DFT (PBEsol) run on Co₂PtNi₃ intermetallic [P3m1, trigonal], (0001) biaxial strain, ε = -3.6% finished: DOS within ~0.2 eV of EF = 1.141 states/eV per atom, spin polarization near EF = -69.54 %, highest spin moment of any atom = 1.708 Bohr magnetons, μ_orb of the most magnetic element = 0.069 Bohr magnetons, strain energy per atom = 53.30 meV/atom, average in-plane stress (tensile positive) = -22.34 GPa
hybrid DFT (HSE06) run on AlBPSb [Pm, monoclinic], (001) biaxial strain, ε = -2% (remark: doubtful: the k-mesh, or the interpolation on it, may be too coarse) finished: DOS within ~0.2 eV of EF = 0.106 states/eV per atom
DFT (PBEsol) run on ScPt₂Co intermetallic [P4/mmm, tetragonal] finished: DOS within ~0.2 eV of EF = 0.898 states/eV per atom, ⟨vF⟩ = 2.704 10⁵ m/s, spin polarization near EF = -70.98 %, highest spin moment of any atom = 1.470 Bohr magnetons
DFT (PBEsol) run on NiZrGeAs [P4/nmm, tetragonal], under 8 GPa finished: DOS within ~0.2 eV of EF = 0.686 states/eV per atom, spin polarization near EF = -23.38 %, highest spin moment of any atom = 0.165 Bohr magnetons
DFT (PBEsol) run on ordered Na₀.₅Li₀.₅RuO₃ [C2, monoclinic] finished: DOS within ~0.2 eV of EF = 0.400 states/eV per atom
DFT (r2SCAN) run on SmIn₂O₄Cl [P4/mmm, tetragonal] finished: DOS within ~0.2 eV of EF = 0.559 states/eV per atom, spin polarization near EF = 91.00 %, highest spin moment of any atom = 4.920 Bohr magnetons
HSEsol run on CaLaAuCd intermetallic [F4̄3m, cubic], lattice fixed to that of CaLaAuZn finished: DOS within ~0.2 eV of EF = 0.534 states/eV per atom, ⟨vF⟩ = 4.980 10⁵ m/s
LAK run on Ru₂NiAl₃ intermetallic [P4/mmm, tetragonal], -0.8% uniaxial deformation along [001] finished: DOS within ~0.2 eV of EF = 0.523 states/eV per atom
DFT (r2SCAN) run on Ti₃Cu₄ intermetallic [I4/mmm, tetragonal], (001) biaxial strain, ε = -2.4% finished: DOS within ~0.2 eV of EF = 0.407 states/eV per atom, spin polarization near EF = -2.35 %, highest spin moment of any atom = 0.432 Bohr magnetons, strain energy per atom = 11.20 meV/atom, average in-plane stress (tensile positive) = -4.923 GPa; vs measured: unstrained Ti3Cu4 (I4/mmm): ordered moment = 0.17 μB (single crystal, for Ti, 5 K, single-crystal neutron diffraction)
DFT (PBEsol) run on Cu₄InSn₂Sb (copper indium tin antimonide) [Pmm2, orthorhombic] finished: DOS within ~0.2 eV of EF = 0.353 states/eV per atom
r2SCAN+D3(BJ)-ATM run on trititanium aluminide [Pm3̄n, cubic] (remark: doubtful) finished: DOS within ~0.2 eV of EF = 1.254 states/eV per atom
WC run on ScAuCd intermetallic [P4/mmm, tetragonal] finished: DOS within ~0.2 eV of EF = 0.518 states/eV per atom